First-principles data

CaFe2O4-type La₂BaO₄ was studied in hybrid DFT (HSE06), where its calculated band gap equals 4.57 eV. La₂AsO₄N₃ (C2/m) was studied in r2SCAN+rVV10, where its calculated band gap equals 4.12 eV. Within hybrid DFT (HSE06), AgLi₃Br₄ (Pm3̄m) is found to have a calculated band gap of 2.58 eV. Within hybrid DFT (HSE06), Zn(ClO4)2 (P21/c) is found to have a calculated band gap of 6.44 eV. chalcopyrite CuTlS₂ was studied in r2SCAN+rVV10, where its calculated band gap equals 0.00 eV. LiRbCl₂ (I4̄2d) was studied in hybrid DFT (HSE06), where its calculated band gap equals 6.29 eV. RbSr(CO3)F (P-6m2) was studied in DD-r2SCANH with spin-orbit coupling, where its calculated band gap equals 8.66 eV. Measurements on MoWSe2S2 (alloy, P63/mmc) find an optical gap of 1.74 eV (nanostructure, UV-Vis absorbance). Within GW (G₀W₀@r2SCAN), MoWSe₂S₂ (P6̄m2) (start: r²SCAN) is found to have a calculated band gap of 1.01 eV. In2AsSeI (Pmn21) (start: r²SCAN) was studied in GW (G₀W₀@r2SCAN), where its calculated band gap equals 1.74 eV. CdN₂H₆Br₂ (Cmm2) was studied in HSE06+D3, where its calculated band gap equals 4.60 eV. Within hybrid DFT (HSE06), CsSiCl₃ (R3m) is found to have a calculated band gap of 3.27 eV. CoUC₂ (Amm2) (nonmagnetic calculation) was studied in DFT (r2SCAN), where its calculated band gap equals 0.00 eV. BeRb₂SiO₄ (C2) was studied in DFT (r2SCAN), where its calculated band gap equals 5.12 eV. Within DFT (r2SCAN), Lu₂Na₃Cs₃F₁₂ (Ia3̄d) is found to have a calculated band gap of 6.05 eV. FeGeSe₂ (Pc) was studied in hybrid DFT (HSE06), where its calculated band gap equals 0.77 eV. Within r2SCAN+rVV10, AgSnBSe4 (Pc) is found to have a calculated band gap of 1.46 eV. BaCaMg4Bi4 (P2/m) was studied in hybrid DFT (HSE06), where its calculated band gap equals 0.95 eV. ScYCF₂ (P3m1) was studied in hybrid DFT (HSE06), where its calculated band gap equals 1.98 eV. Be₂CaN₂ (I4/mcm) was studied in hybrid DFT (HSE06), where its calculated band gap equals 3.68 eV. InAg₄Y (F4̄3m) was studied in DFT (r2SCAN), where its calculated band gap equals 0.00 eV. Within G0W0 with spin-orbit coupling, PbIrRbH₆ (P6₃mc) is found to have a calculated band gap of 3.24 eV. MgHF (Cmmm) was studied in hybrid DFT (HSE06), where its calculated band gap equals 5.48 eV. ReNbO₆ (I4) was studied in hybrid DFT (HSE06), where its calculated band gap equals 2.06 eV. LaCsP₄O₁₂ (P2₁) was studied in hybrid DFT (HSE06), where its calculated band gap equals 7.18 eV.